Experimentally, NaNbO3 (Pbcm) has a = 5.503, b = 5.568, c = 15.516 Å (diffraction, on the paper's own axes). With hybrid DFT (HSE06), we obtain for P-phase NaNbO3 (space group Pbcm) a unit-cell parameter a of 5.503 Å, a b-axis lattice constant of 5.580 Å and a cell length c of 15.429 Å.
Experimentally, Ba2HgS5 (Pnma) has a = 12.19, b = 8.677, c = 8.371 Å (293 K, diffraction, on the paper's own axes). Calculations on Ba2HgS5 (space group Pnma) with AM05 yield a unit-cell parameter a of 12.093 Å, a b-axis lattice constant of 8.660 Å and a cell length c of 8.382 Å.
When FeSiO3 (Pbca) is measured, a = 5.239, b = 18.417, c = 9.073 Å (diffraction, on the paper's own axes). With r²SCANh, we obtain for FeSiO3 (space group Pbca) a unit-cell parameter a of 5.238 Å, a b-axis lattice constant of 18.420 Å and a cell length c of 9.044 Å.
Experimentally, YAl2 (Fd-3m) has a = 7.863 Å (powder XRD). With DFT (r2SCAN), we obtain for YAl2 (space group Fd-3m) a unit-cell parameter a of 7.852 Å.
Calculations on ScCu2 (space group I4/mmm) with optB86b-vdW yield a unit-cell parameter a of 3.284 Å and a cell length c of 8.275 Å.
As measured, Mg2Si (Fm-3m) has a = 6.35 Å (anti-fluorite, 298 K). Calculations on magnesium silicide (Mg2Si) (space group Fm-3m) with hybrid DFT (HSE06) yield a unit-cell parameter a of 6.333 Å.
Measurements on TiCu2Rb2S4 (P42/mcm) find a = 5.605, c = 13.154 Å (153 K, X-ray diffraction). With DFT (r2SCAN), we obtain for TiCu2Rb2S4 (space group P4_2/mcm) a unit-cell parameter a of 5.591 Å and a cell length c of 13.294 Å.
Measurements on AuHf (P4/nmm) find a = 3.46 Å (TiCu type (B11)). Calculations on AuHf (space group P4/nmm) with MS2 yield a unit-cell parameter a of 3.452 Å and a cell length c of 6.282 Å.
When Tl2S (R3) is measured, a = 12.2, c = 18.17 Å (distorted anti-CdI2 type). With optB86b-vdW, we obtain for carlinite (thallous sulfide) a unit-cell parameter a of 12.338 Å and a cell length c of 18.122 Å.
Experiment gives MnCo2Si (Fm-3m) a = 5.645 Å (Heusler). Calculations on Heusler MnCo2Si (space group Fm-3m) with rev-vdW-DF2 yield a unit-cell parameter a of 5.600 Å.
Measurements on GaF3 (R-3c) find a = 5.012, c = 12.99 Å (293 K, diffraction). Calculations on α-gallium trifluoride with rev-vdW-DF2 yield a unit-cell parameter a of 4.938 Å and a cell length c of 13.260 Å.
When Ba2YTaO6 (Fm-3m) is measured, a = 8.423 Å (powder, X-ray diffraction). Calculations on barium yttrium tantalate (Ba2YTaO6) (space group Fm-3m) with B3LYP yield a unit-cell parameter a of 8.523 Å.
Experimentally, Ta3N5 (Cmcm) has a = 3.893, b = 10.264, c = 10.264 Å (diffraction, on the paper's own axes). With BEEF-vdW, we obtain for tantalum(V) nitride (Ta3N5) (space group Cmcm) a unit-cell parameter a of 3.897 Å, a b-axis lattice constant of 10.323 Å and a cell length c of 10.362 Å.
Experimentally, TiSi2 (Fddd) has a = 4.8, b = 8.268, c = 8.552 Å (diffraction, on the paper's own axes). With PBE0, we obtain for C54 TiSi2 (space group Fddd) a unit-cell parameter a of 4.769 Å, a b-axis lattice constant of 8.212 Å and a cell length c of 8.464 Å.
Experimentally, TiBi12O20 (I23) has a = 10.177 Å (sillenite, single crystal). With HSEsol, we obtain for sillenite-type TiBi12O20 a unit-cell parameter a of 10.099 Å.
As measured, Au2Tm (I4/mmm) has a = 3.644, c = 8.896 Å (diffraction). Calculations on Au2Tm (space group I4/mmm) with r²SCAN+rVV10 yield a unit-cell parameter a of 3.645 Å and a cell length c of 8.877 Å.